formula; space group; case; method; result; lab value
Ag2ZnSiSe2Te2; C2; -1% [100] uniaxial strain; PET-MAD-S 1.6 (machine-learned potential); volume 26.8 Å³ per atom; -
C2H12F6N2Si; C2/c; -; rVV10; mean electron effective mass 0.96 electron masses; -
LaYMgAl; P4mm; on the lattice of LaYAgAl; HSE06; calculated band gap 0.00 eV; -
ordered Ga0.4Al0.6N; C2/m; -; PBE0; calculated smallest direct gap 4.951 eV; Ga0.4Al0.6N (alloy, wurtzite, P63mc): band gap = 4.72 eV (film, 295 K, optical transmission)
ordered ZnS0.25Se0.5Te0.25; R3m; -; r²SCAN; "lattice constant a 4.041 Å; lattice constant c 39.56 Å; density 5.157 g/cm³; mean distance to the nearest neighbour 2.432 Å"; -
AgCuHgSnTe4; I-4; -3% [100] uniaxial strain; r²SCAN; "energy relative to the unstrained cell 2.559 meV/atom; uniaxial stress, positive in tension -0.810 GPa"; -
Ti5Ni3Pd3Al; Imm2; at 6 gigapascals; MS-PBEl; density of states within about 0.4 eV of the Fermi level 1.009 states/eV per atom; -
LiNb13O33; C2/m; +2.25% shear strain between [100] and [010]; PBEsol; shear stress 0.337 GPa; -